Computed values

## In3GaN4 in P3m1, -1% biaxial strain in the (0001) plane
DFT (PBE) results
V/N: 14.8 Å³ per atom

## Sn5ZnO6 in Pm
r2SCAN+D3(BJ) results
V/N: 17.2 Å³ per atom

## orthorhombic hafnium tantalum niobium carbide Hf₂TaNbC₄ in Imma, Imma configuration, 62% heteroatomic pairs
PET-MAD-S 1.6 (machine-learned potential) results
V/N: 11.7 Å³ per atom

## Hf2MoN3 in Immm, at 12 GPa
revPBE results
V/N: 11.0 Å³ per atom

## orthorhombic GeSiO₄ in C222₁
PET-OMat-S (machine-learned potential) results
V/N: 15.3 Å³ per atom

## trigonal intermetallic NiZnPb₂ in P-3m1
DFT (PBEsol) results
V/N: 20.7 Å³ per atom

## monoclinic hafnium titanium boride HfTiB₂ in P2₁/m, -0.5% equibiaxial strain in (001)
DFT (PBE) results
V/N: 11.9 Å³ per atom

## LaHg2 in P6/mmm
DFT (PBEsol) results
V/N: 25.3 Å³ per atom
expt.: volume = 25.83 Å³/atom (diffraction)